compound & symmetry & case & theory & remark & result & experiment \\
\hline
Rb4SnO4 & #2 & uniaxial strain ∥ [100]: +2% & GGA-PBE & doubtful & hole conductivity effective mass (directional harmonic mean) 3.157 m0 & - \\
Ta2Nb2TiC5 & Cm & -2.4% biaxial strain in the (010) plane & GGA-PBE & - & cell length a 10.20 Å; lattice parameter b 3.196 Å; lattice parameter c 7.534 Å; crystal density 10.19 g/cm3; avg. NN distance rNN 2.155 Å; d_min(Nb–first shell) 2.155 Å & - \\
FeCuIr4Se8 & #216 & uniaxial strain ∥ [001]: -0.5% & GGA-PBE & not the ground state & electronic density of states near the Fermi level (within about 0.4 eV) 0.487 states/eV per atom; spin polarisation of the electronic states near the Fermi level -15.31 %; largest atomic spin magnetic moment 2.988 μ_B; strain-induced change in total energy 0.159 meV/atom; longitudinal stress in uniaxial tension (+) or compression (−) -0.491 GPa & - \\
cubic cesium cadmium chloride & #221 & ε_biax = +3% in the (001) plane, all other strains zero & PBE0@PBE & - & calculated lowest direct band-gap energy E_dir 4.233 eV & unstrained CsCdCl3 (P63/mmc): optical gap = 4.75 eV (optical absorption) \\
TiCuAl2 & #160 & - & EAM (force field) & - & softest optical mode frequency at q = 0 (negative if unstable) 85.61 cm^-1 & - \\
Sn2SSe2Te & #156 & lattice fixed to that of Mo2SSe2Te & DFT-LDA & - & electronic density of states near the Fermi level (within about 0.2 eV) 0.507 states/eV per atom & - \\
tungsten disulfide & - & two-dimensional (2D) nanosheet & DFT-LDA & - & CBM depth below vacuum 3.9 eV & - \\
BaSrRu2O6 & #225 & -1.5% biaxial strain parallel to (111) & SevenNet-0 (machine-learned potential) & - & cell volume per atom 13 Å^3/atom & - \\
TaNbRu5Co & Pmm2 & - & AM05 & - & formation energy -0.2 eV atom⁻¹ & - \\
In4Ga4P5As3 & Cm & -0.8% uniaxial strain along [010] & SevenNet-l3i5 (machine-learned potential) & - & cell volume per atom 25 Å^3/atom & - \\
ordered Ta0.5Nb0.5P & #25 & - & GGA-PBEsol & doubtful & electronic density of states near the Fermi level (within about 0.2 eV) 0.098 states/eV per atom & - \\
ZrTaTi2Si4 & #25 & at p = 9 GPa & GGA-PBEsol & - & d_max from Ta to its first coordination shell 2.921 Å; volumetric strain -6.277 % & - \\
SnGaGe2 & #25 & - & GGA-PBEsol & - & formation energy 0.1 eV atom⁻¹ & - \\
W2TeO9 & #65 & uniaxial strain ∥ [001]: -1.2% & GGA-PBEsol & - & strain-induced change in total energy 4.204 meV/atom; longitudinal stress in uniaxial tension (+) or compression (−) -7.283 GPa & - \\
wurtzite Si0.5Ge0.5 & #186 & uniaxial strain ∥ [1-100]: +1% & GFN1-xTB (tight binding) & without LO-TO splitting & maximum zone-center phonon frequency (no LO-TO splitting) 331 cm^-1 & Si0.5Ge0.5 (diamond-type random alloy, Fd-3m): highest zone-centre phonon = 490 cm⁻¹ (film, 300 K, Raman scattering) \\
MgZnSn2O6 & #8 & - & GGA-PBE & doubtful: it includes the strain energy of another functional's geometry & formation energy -1.7 eV atom⁻¹ & - \\